First-principles data

When the (111) surface of L12 MgAg3 (space group Pm-3m) (4.7 Å film) is calculated with LDA, the work function φ is 4.72 eV.
We ran PBE on CuPd2Li(110) surface (space group Fm-3m) (slab thickness = 10.6 Å) and found that its work function φ is 4.56 eV.
When Sn2PdAu(11-20) surface (space group P-3m1) (slab thickness = 6.3 Å) is calculated with PBE, the work function φ is 4.15 eV.
We ran PBEsol on the (100) surface of MoSi2-type Zr2Pd (space group I4/mmm) (5.0 Å film) (remark: doubtful: the cell's symmetry or starting geometry may have kept it from a lower structure) and found that its work function φ is 3.72 eV.
When NbTa2CN2(010) surface (space group Amm2) (slab thickness = 4.6 Å) is calculated with r2SCAN, the work function φ is 4.45 eV.
We ran r2SCAN on Ru2YSi2(100) surface (space group I4/mmm) (slab thickness = 4.1 Å) and found that its work function φ is 4.38 eV.
We ran r2SCAN on a (100) film of Ta6C5Si (about 10 Å thick ({110} on the underlying cubic axes)) and found that its work function φ is 3.84 eV.
We ran r2SCAN+rVV10 on the (110) surface of TiNiCuZn (space group P4mm) (8.6 Å film) and found that its work function φ is 4.38 eV.
When a (010) thin film of Al2Ba3Si2 (thickness ~10 Å, La replacing the outermost Ba atoms) is calculated with optB86b-vdW, the work function φ is 3.17 eV.
When the (110) surface of Mo (Im-3m) is measured, the work function is 4.95 eV ((110) face). We ran PBE on body-centered cubic Mo(110) surface (slab thickness = 13.2 Å) and found that its work function φ is 4.03 eV.
We ran PBEsol on a Cd dopant on a Sb site (site 1 of 2) in a sheet of GeSb2Te4 (sublattice concentration 1/8) (remark: doubtful) and found that its work function φ is 5.04 eV.
When an isolated sheet of ReWS2Te2 (space group Pm) (2-layer stack) is calculated with LDA (remark: doubtful), the work function φ is 4.10 eV.
We ran PBEsol on a (100) film of Tl2PbSnTe4 (about 7 Å thick ({0001} on the underlying hexagonal axes), with Rb for the outermost Tl) and found that its work function φ is 1.70 eV.
We ran LDA on an isolated sheet of ReSSe (space group R3m) (2-layer stack) (remark: doubtful) and found that its work function φ is 4.44 eV.
Experimentally, the (111) surface of LaB6 (Pm-3m) has a work function of 2.9 eV (single crystal, (111) face, thermionic and retarding methods). We ran PBEsol on LaB6(111) surface (space group Pm-3m) (slab thickness = 7.2 Å) and found that its work function φ is 4.50 eV.
When CdO(110) surface (space group Fm-3m) (slab thickness = 6.8 Å) is calculated with PBEsol, the work function φ is 5.08 eV.
In the lab, TaN (phase not stated) shows a work function of 4.3 eV (film, approximate, gate metal). When epsilon-TaN(10-10) surface (space group P-62m) (slab thickness = 15.1 Å) is calculated with PBE, the work function φ is 3.86 eV.
We ran vdW-DF-cx on Si3Ge2C3(110) surface (space group Fmm2) (slab thickness = 7.1 Å) and found that its work function φ is 4.74 eV.
We ran PBE on a Bi dopant on a Se site (site 3 of 3) in a sheet of Sb4Se3Te3 (sublattice concentration 1/6) (remark: doubtful) and found that its work function φ is 5.07 eV.
We ran PBEsol on BiAs(100) surface (space group C2/m) (slab thickness = 7.2 Å) and found that its work function φ is 4.41 eV.
When a (001) thin film of SnIn2 (~7 Å slab cut parallel to {110} of the tetragonal parent structure, with Mg occupying the outermost In sites) is calculated with PBEsol, the work function φ is 3.88 eV.
We ran PBEsol on Al4NiRu(11-20) surface (space group R-3m) (slab thickness = 8.1 Å) and found that its work function φ is 4.53 eV.
In the lab, GaSe (P-6m2) shows a work function of 5.2 eV (ultraviolet photoemission in ultrahigh vacuum). We ran PBE on GaSe(10-10) surface (space group P6_3/mmc) (slab thickness = 16.3 Å) and found that its work function φ is 4.84 eV.
We ran PBEsol on the (110) surface of WNi (space group P4/mmm) (11.3 Å film) and found that its work function φ is 4.47 eV.
When Al2InMgSi2(100) surface (space group Pmn2_1) (slab thickness = 7.9 Å) is calculated with PBE+D2, the work function φ is 4.12 eV.
As measured, the (0001) surface of Co (P63/mmc) has a work function of 5.2 eV (single crystal, (0001) face, angle-resolved photoemission). We ran PBEsol on the (0001) surface of hcp Co (space group P63/mmc) (10.1 Å film) and found that its work function φ is 4.91 eV.
We ran r2SCAN on the (100) surface of TiPdSi2 (space group Pmn21) (7.8 Å film) and found that its work function φ is 4.46 eV.
When the (110) surface of Fe2CoPd (space group P4/mmm) (5.8 Å film) is calculated with PBE, the work function φ is 4.71 eV.
When NbTaHfC3(110) surface (space group I4mm) (slab thickness = 6.7 Å) is calculated with r2SCAN, the work function φ is 3.29 eV.
Experiment gives FeB (Pnma) a work function of 3.6 eV. We ran r2SCAN on β-FeB(010) surface (slab thickness = 4.4 Å) (remark: doubtful) and found that its work function φ is 4.84 eV.
As measured, VO2 (P21/c) has a work function of 4.81 eV. When the (100) surface of rutile VO2 (space group P42/mnm) (11.5 Å film) is calculated with r2SCAN, the work function φ is 6.05 eV.
When SnMnCa(100) surface (space group P4/nmm) (slab thickness = 4.4 Å) is calculated with r2SCAN (remark: not the ground state), the work function φ is 3.16 eV.